At the HISS+SOC level, AlSc2K3Sb3H3 in R3 shows an atomic volume of 28 A^3/atom.
According to PBEsol, ZrHfSbP in R3m has a N(E) within ~0.2 eV of E_F of 0.123 states/eV per atom, a VRH shear modulus G of 75.46 GPa, a polycrystalline Young's modulus (Hill) of 188.9 GPa, an elastic tensor component C11 of 197.6 GPa, an elastic tensor component C12 of 70.56 GPa and an elastic tensor component C13 of 100.2 GPa.
According to r2SCAN, Hg4MgSe5 in R3m has an atomic volume of 29 A^3/atom.
According to r2SCAN+D3(BJ), LiGaSiSe4 in I-4 (remark: doubtful: it includes the strain energy of another functional's geometry) has a ΔE_f of -0.8 eV/atom.
According to r2SCAN, KCuCl2 in I-42d has an ε(0) of 9.
As measured, Ca3GeO (Imma) has an optical gap of 0.8 eV (from a Tauc plot for a direct gap, at room temperature, by diffuse reflectance, on a pressed powder). At the BEEF-vdW level, cubic antiperovskite Ca3GeO (remark: doubtful: the gap is so narrow that the bands may be crossed or inverted) shows a theoretical direct gap E_g,dir of 0.054 eV.
At the HSE06 level, NiHf6Ge2 in P-62m shows a theoretical bandgap energy of 0.0 eV.
At the r2SCAN level, Ga3AsSb2 in P3m1 shows an atomic volume of 27 A^3/atom.
When unstrained KF (rocksalt, Fm-3m) is measured, the band gap is 10.7 eV. At the HSE06 level, rock-salt KF (-1.6% (111) biaxial strain) shows a theoretical bandgap energy of 8.2 eV.
At the PBEsol level, CuZnCa in P4/nmm shows a bulk elastic modulus of 49 GPa.
At the MACE-MPA-0 (machine-learned potential) level, ZrTi3Pb2O4 in Amm2 shows a ΔE_f of -1.9 eV/atom.
At the DD-PBE0 level, Al2ZnO4 spinel in Fd-3m (under uniaxial strain of -1.5% in the [111] direction) shows a theoretical direct gap E_g,dir of 7.335 eV.
At the r2SCAN level, SnGeC4 in P3m1 (remark: without LO-TO splitting) shows a highest optical phonon frequency at Γ of 1219 cm⁻¹.
According to PBEsol, WSr2O5 in C2/c has a Debye temperature Θ_D from the average sound velocity of 395.3 K.
According to rigid-ion Morse (force field), anatase TiO2 (+1% (100) biaxial strain) has an elastic strain energy of 2.015 meV/atom and an average in-plane stress (tensile positive) of 2.757 GPa.
According to PBEsol, CdP2O6 in P-31m has an ε(0) of 10.
According to r2SCAN, InFeMn2 in F-43m (constrained to the Mn2FeAl lattice) has a net magnetization of 2.2 μB/atom.
According to r2SCAN, GeTe2 in Pbcn (+6.75% shear strain between [100] and [001]) (remark: without LO-TO splitting) has a highest optical phonon frequency at Γ of 163 cm⁻¹.
At the r2SCAN level, CdSiPBi in I212121 (-1.2% uniaxial strain along [010]) shows a lattice constant a of 5.895 angstrom, a b of 6.180 angstrom, a c-axis lattice parameter of 11.68 angstrom, a crystal density of 5.936 g/cm3, a mean nearest-neighbor separation of 2.471 angstrom and a shortest Cd nearest-neighbour distance of 2.630 angstrom.
According to PBEsol, In7P4Sb3 in R3m (remark: without LO-TO splitting) has a highest optical phonon frequency at Γ of 310 cm⁻¹.
According to optB88-vdW, Tl5Cl2Br3 in C2/m has an atomic volume of 36 A^3/atom.
At the HSE06 level, Al2Ga3P2Sb3 in R3m (remark: doubtful: it includes the strain energy of another functional's geometry) shows a ΔE_f of -0.3 eV/atom.
According to HSE06, Ni2YGeSb in I4mm has a bulk elastic modulus of 116 GPa.
Measurements on RhNaO2 (R-3m) find a band gap of 1.8 eV (298 K, UV-vis diffuse reflectance). At the LDA (VWN) level, RhNaO2 in R3m shows a theoretical direct gap E_g,dir of 1.124 eV.